First-principles data

r²SCAN+U gives TaTiCrO6 in P42nm, No. 102 a volume of 10.7 Å^3/atom.

PBE gives Ga2IrRuY2 in Pmn21, No. 31 a volume of 19.2 Å^3/atom.

r²SCAN+U+rVV10 predicts that PdFeOCl3 in Cm, No. 8 has a volume of 20.4 Å^3/atom.

r²SCAN+U predicts that Fe4BiAc3O12 in Pm, No. 6 has a volume of 12.7 Å^3/atom.

r²SCAN+rVV10 predicts that LiCaBi in Pnma has a volume of 25.6 Å^3/atom.

r²SCAN predicts that CdBaH4 in Cc, No. 9 has a volume of 15.1 Å^3/atom.

r²SCAN predicts that VLiK2O4 in C2221, No. 20 has a volume of 15.5 Å^3/atom. When VLiK2O4 (C2/m) is measured, the volume is 15.24 Å³/atom (diffraction).

r²SCAN predicts that Ba2AgAsO6 in I4/m, No. 87 has a volume of 13.7 Å^3/atom.

PBE gives Pd2YO4 in I41/a, No. 88 a volume of 12.1 Å^3/atom.

r²SCAN gives Co2La6Sr3N9 in I4/mmm, No. 139 a volume of 18.3 Å^3/atom.

r²SCAN predicts that Os2SbAsTe2 in P21, No. 4 has a volume of 21.4 Å^3/atom.

r²SCAN+U+rVV10 gives Cr2Li5O7 in C2/c, No. 15 a volume of 8.2 Å^3/atom.